## indium gallium aluminum oxide InGaAl2O6 (space group Cm)
SevenNet-l3i5 (machine-learned potential) results
shear modulus (Hill average): 69.67 GPa
Young's modulus (Hill average): 181.6 GPa
Poisson's ratio (Hill average): 0.303
longitudinal speed of sound in a polycrystal: 7.050 km/s
transverse speed of sound in a polycrystal: 3.745 km/s
elastic Debye temperature: 557.2 K

## Y2ScNbO7 (space group Cm), +2.4% biaxial strain in the (010) plane
PET-OMAD-S (machine-learned potential) results
volume: 16 Å³/atom

## Ni4GeSn (space group P-6m2), pressure: 2.5 GPa
PBEsol results
density of states within about 0.2 eV of the Fermi level: 0.601 states/eV per atom

## ScAsO4 (space group I-4)
PBE results
lowest optical phonon at the zone centre (negative if imaginary): 64.33 cm⁻¹

## Sn2Hg3Se4Te (space group I4mm)
LDA results
energy of formation: -0.2 eV/atom

## bismuth manganese iron oxide Bi2MnFeO6 (space group R3), (0001) plane strained biaxially by -1.5%
PBEsol results
lattice constant a: 5.409 Å
lattice constant c: 13.68 Å
density: 8.979 g/cm³
mean distance to the nearest neighbour: 2.013 Å
shortest distance from O to its first shell of neighbours: 1.911 Å
longest distance from O to its first shell of neighbours: 2.055 Å

## ZrNbMn (space group Imma), +1.6% uniaxial strain along [001], other dimensions held
PW91 results
density of states within about 0.2 eV of the Fermi level: 0.900 states/eV per atom
spin polarisation near the Fermi level: 14.85 %
largest spin moment on one atom: 0.680 μB

## Al4P3As (space group Amm2), +2.4% uniaxial strain along [010], other dimensions held
GW (G0W0 from PBE) results
calculated band gap: 2.0 eV

## layered hexagonal AlN (space group P63/mmc), started as P63/mmc
PBEsol results
volume: 10 Å³/atom
experiment: AlN (P63mc): volume = 10.43 Å³/atom (diffraction)

## HfZr2N3 (space group C2/m), -3% uniaxial strain along [001], other dimensions held
TPSS results
density of states within about 0.4 eV of the Fermi level: 0.308 states/eV per atom

## HZO (space group I41/a), (001) plane strained biaxially by +4.5%
HSE06@PBE results
calculated smallest direct gap: 5.452 eV

## cobalt monogermanide (space group Pm-3m)
LDA results
density of states within about 0.2 eV of the Fermi level: 0.990 states/eV per atom
mean Fermi velocity: 2.889 10⁵ m/s
spin polarisation near the Fermi level: -45.28 %
largest spin moment on one atom: 0.491 μB

## indium gallium selenide InGa3Se4 (space group P3m1), (0001) plane strained biaxially by -1.5%
LDA results
hole mass (harmonic mean over directions): 0.185 m_e
energy relative to the unstrained cell: 3.796 meV/atom
mean in-plane stress, positive in tension: -1.700 GPa

## tungsten molybdenum selenide W3MoSe12 (space group P4)
PET-MAD-S 1.6+D3(BJ) (machine-learned potential) results
volume: 27 Å³/atom

## calcium yttrium chromium oxide CaY2CrO6 (space group R-3)
LAK results
calculated band gap: 0.0 eV

## NaLuSSe (space group I41md), [110] axis strained by +1.5%, remaining dimensions unchanged
PBE0+D3(BJ)-ATM results
calculated band gap: 3.6 eV

## K5NBr2 (space group P4/mmm)
PBEsol results
remark: doubtful
density of states within about 0.2 eV of the Fermi level: 0.191 states/eV per atom

## Sr4IBr7 (space group Cm)
AM05 results
remark: doubtful
hole mass (harmonic mean over directions): 2.148 m_e

## niobium vanadium oxide Nb3VO8 (space group P2/m)
SevenNet-0 (machine-learned potential) results
bulk modulus: 148 GPa

## Ga4P2AsSb (space group Cm), under +2.25% shear between [100] and [010]
PBEsol+D3(BJ) results
energy relative to the unstrained cell: 1.212 meV/atom
shear stress: 0.770 GPa

## lead hafnium titanium oxide Pb3HfTi2O9 (space group Cmmm)
PBEsol results
remark: doubtful
hole mass (harmonic mean over directions): 0.455 m_e

## InGaAs2 (space group P3m1)
MACE-MPA-0+D3(BJ) (machine-learned potential) results
remark: without LO-TO splitting
top optical phonon: 247 cm-1

## SrMg2Bi2 intermetallic (space group P-3m1), [11-20] axis strained by +2.4%, remaining dimensions unchanged
PBEsol results
remark: doubtful
calculated band gap: 0.4 eV

## W4Mo (space group R-3m), +2% biaxial strain in the (0001) plane, other dimensions held
PBEsol results
lowest optical phonon at the zone centre (negative if imaginary): 154.1 cm⁻¹